Calculated properties

At the DFT-LDA level, CrCu2Se4 [Aem2, #39] shows a magnetic moment of 0.1 μB/atom.
At the TM level, AlRhU [P-62m, #189] (+2.25% uniaxial strain along [0001], other dimensions held) shows a magnetic moment of 0.7 μB/atom. Experiment gives unstrained AlRhU (P-62m) a saturation moment per atom of 0.35 μB (single crystal, 2 K, SQUID magnetometry).
At the DFT (PBEsol) level, Co3Ni2Cu2 [R3m] (at 9 GPa) shows a magnetic moment of 0.8 μB/atom.
At the DFT (PBEsol) level, ZrCo5 [P6/mmm] shows a magnetic moment of 1.0 μB/atom.
At the DFT (PBEsol) level, CoCu5Pd3 [Imm2] (at 10 GPa) shows a magnetic moment of 0.2 μB/atom.
According to HSE06 hybrid DFT, Bi2CuFeO6 [R3, #146] (remark: not the ground state; doubtful) has a magnetic moment of 0.3 μB/atom.
At the DFT (PBEsol) level, CdCo6Mn5 [Cmmm, #65] shows a magnetic moment of 1.6 μB/atom.
At the DFT (PBEsol) level, CoPd3 [Pmmn, #59] (spins parallel) shows a magnetic moment of 0.7 μB/atom. As measured, CoPd3 (alloy, Fm-3m) has a saturation moment per atom of 0.85 μB (magnetic induction).